Simulation summary

compound, symmetry, case, theory, remark, result, experiment
Ru2B3, P63/mmc, "[11-20], [0001] shear strain component = +1.12%", r²SCAN, -, mean distance to the nearest neighbour 2.044 Å; shortest distance from Ru to its first shell of neighbours 2.175 Å; longest distance from Ru to its first shell of neighbours 2.202 Å, -
RuAu6Al, P4/mmm, -, MACE-MPA-0 (machine-learned potential), doubtful: it relaxed to a cell whose proportions differ from the given one's by over 8%, bulk modulus 135 GPa, -
Ir4CuNi3, Fmm2, -, GGA-PBEsol, -, volume 12.6 Å³/atom, -
YIn3AlN5, Imm2, -, HSE, -, volume 14.8 Å³/atom, -
B2 NiMn, Pm-3m, "ε_[001] = -1%, uniaxial", GGA-PBEsol, -, "density of states within about 0.2 eV of the Fermi level 0.772 states/eV per atom; mean Fermi velocity 3.305 10⁵ m/s; spin polarisation near the Fermi level -64.71 %; largest spin moment on one atom 3.420 μB; energy relative to the unstrained cell -0.197 meV/atom; uniaxial stress, positive in tension 0.100 GPa", -
Pd5PtC2, C2, -, HSE, -, volume 13.1 Å³/atom, -
AlB3As4, R3m, -, GFN1-xTB (tight binding), -, volume 15.0 Å³/atom, -
GdGa2, P6/mmm, "ε_[1-100] = +2%, uniaxial", r²SCAN, -, "density of states within about 0.2 eV of the Fermi level 0.363 states/eV per atom; mean Fermi velocity 6.390 10⁵ m/s; spin polarisation near the Fermi level -7.39 %; largest spin moment on one atom 6.874 μB; energy relative to the unstrained cell 4.361 meV/atom; uniaxial stress, positive in tension 3.339 GPa", -
YAP (yttrium orthoaluminate), -, -, PET-MAD-S 1.6 (machine-learned potential), -, volume 10.2 Å³/atom, YAlO3 (P63/mmc): volume = 12.34 Å³/atom (diffraction)
YSc3Sb3Te, Immm, Immm order with 42% unlike pairs, r²SCAN, -, formation energy -1.26 eV/atom, -
CsTaAs2O8, C2/m, -, TASK, -, theoretical band gap 4.21 eV, -
Mn2Fe3Ni2, I4mm, "(110)-plane biaxial strain: -3%, cell clamped out of plane", HSE, -, theoretical band gap 0.00 eV, -
RuCo4Ni, Amm2, -, GGA-PBEsol, -, lattice constant a 4.005 Å; lattice constant b 2.506 Å; lattice constant c 12.99 Å; density 10.07 g/cm³; mean distance to the nearest neighbour 2.458 Å, -
In3Al3P2As4, P3m1, "(0001)-plane biaxial strain: +1.5%, cell clamped out of plane", r²SCAN, -, mean electron effective mass 0.08 m_e, -
B5N4P, Imm2, -, r²SCAN, -, density 3.363 g/cm³; mean distance to the nearest neighbour 1.609 Å; lattice constant a 2.692 Å; lattice constant b 13.60 Å; lattice constant c 3.804 Å; mean distance from the P site to its 4 nearest neighbours 1.843 Å, -
EuNiGa6, P4/mmm, -, r2SCAN+SOC, -, "density of states within about 0.2 eV of the Fermi level 0.390 states/eV per atom; largest spin moment on one atom 6.444 μB; largest orbital moment on one atom, in size 0.274 μB", -